First-principles data

Ru2PdNiSi4 (space group Pm) / PET-OMat-S (machine-learned potential) / average volume per atom 14 A^3/atom
ScMo5 (space group C2/m), (100)-oriented surface, 9.6 Å thick layer / MACE-MPA-0 (machine-learned potential) / surface energy per unit area 3.1 J/m^2
Sn6GeSi9 (space group Cm), B substituting for Si (site 8 of 9), 1 in 27 / vdW-DF3-opt2 (remark: doubtful: it includes the strain energy of another functional's geometry) / substitution energy 1.1 eV
MgScPt, (001)-oriented film, film thickness ~8 Å, plane indexed on the ordered lattice, Hf replacing the outermost Sc atoms / hybrid DFT (HSE06) / workfunction 3.9 eV
Rb2LiCrBr6 (space group P-3m1) / DFT (r2SCAN) (remark: doubtful) / average electron effective mass 1.50 m₀
Zr2ZnIn (space group Pmmm) / PET-OMAD-S (machine-learned potential) / Voigt–Reuss–Hill shear modulus 42.77 GPa / Hill Young's modulus EH 112.3 GPa / Hill-averaged Poisson ratio 0.312 / polycrystalline longitudinal sound velocity 4.511 km s⁻¹ / polycrystalline transverse sound velocity 2.356 km s⁻¹ / Debye temperature ΘD from the average sound velocity 291.4 K
NaAgC2 (space group P4/mmm) / PBEsol+D3 / computed energy band gap 1.2 eV
π-Mg3FeAl9Si5, Cd at the Al position (CdAl) (3-fold site), 1 of 18 replaced / DFT (PBEsol) (remark: doubtful) / substitution energy 0.9 eV
MnP-type nickel monosilicide, (001)-oriented surface, 5.5 Å thick layer / hybrid DFT (HSE06) / computed energy band gap 0.0 eV [observed: bulk NiSi (Pnma): band gap = 0 eV (metallic, no gap)]
BaCaGa2Si2 (space group P63/mmc), neutral Si-on-Ga antisite, 36-atom cell / vdW-DF3-opt2 / mean density of states in a window of roughly ±0.4 eV centred on EF 0.376 states/eV per atom
HfWSi (space group Pnma), K at the Hf position (KHf), 1 of 8 replaced / DFT (r2SCAN) / lattice parameter a 6.980 Å / unit-cell edge length b 3.525 Å / unit-cell parameter c 8.207 Å / ⟨dNN⟩ (dopant site, 9-fold coordination) 2.952 Å / relative change in volume per atom 2.370 %
SrCO3 (space group P21/m) / SevenNet-l3i5 (machine-learned potential) / lowest zone-centre optic mode frequency (negative when imaginary) 59.31 cm-1
Y6Cu6Te2Se (space group P-62m) / DFT (r2SCAN) / computed energy band gap 0.0 eV
ordered In0.25Ga0.5Al0.25Se (space group P3m1), Hg at the Al position (HgAl) (next to 1 In and 3 Se), 1 of 6 replaced / r2SCAN+rVV10 (remark: doubtful) / total magnetic moment per cell 0.125 μ_B / maximum site-projected spin moment 0.011 μ_B
tetragonal spinel GeCu2O4, P at the Cu position (PCu), 1 of 8 replaced / DFT (r2SCAN) / lattice parameter a 5.693 Å / unit-cell parameter c 8.848 Å / ⟨dNN⟩ (dopant site, 4-fold coordination) 1.715 Å / relative change in volume per atom -5.945 %
V7Pt (space group I4/mmm) / DFT (r2SCAN) / mean density of states in a window of roughly ±0.2 eV centred on EF 0.702 states/eV per atom
MgPt2Ga (space group I4/mmm), Zn substituting for Mg, 1 in 8 / HSEsol / mean density of states in a window of roughly ±0.4 eV centred on EF 0.188 states/eV per atom
Fe2Ni3Cu (space group P4/mmm), (101)-oriented surface, 12.1 Å thick layer / hybrid DFT (HSE06) (remark: doubtful: it includes the strain energy of another functional's geometry) / surface energy per unit area 1.8 J/m^2
ZrCuSi2 (space group P4/nmm), (100)-oriented surface, 3.7 Å thick layer / DFT (PBEsol) / surface energy per unit area 1.9 J/m^2
Ge2Sb2SeTe4 (space group Cm), (010)-oriented surface, 5.9 Å thick layer / hybrid DFT (HSE06) / computed energy band gap 1.2 eV [observed: Ge2Sb2SeTe4 (alloy, R-3m): band gap = 0.59 eV (film, FTIR reflectance and ellipsometry)]
Fr2RbSb (space group P63/mmc) / hybrid DFT (HSE06) / lattice parameter a 6.487 Å / unit-cell parameter c 12.27 Å / ρ 4.854 g cm⁻³ / nearest-neighbor distance averaged over all atoms 3.912 Å / minimum atomic pair distance r_min 3.745 Å
MnSe (manganese selenide) (space group R-3m), neutral Mn monovacancy (VMn) (7-fold site), simulation box of 24 atoms / DFT (PBEsol) (remark: not the ground state) / spin polarization P close to the Fermi level -6.40 % / total magnetic moment per cell 43.62 μ_B / maximum site-projected spin moment 3.861 μ_B
InAlS3 (space group Cmc21), sheet, 1 layer / DFT-LDA / computed energy band gap 2.1 eV
ZrNbRuC (space group P-6m2), W at the Nb position (WNb), 1 of 8 replaced / DFT (r2SCAN) / mean density of states in a window of roughly ±0.4 eV centred on EF 0.600 states/eV per atom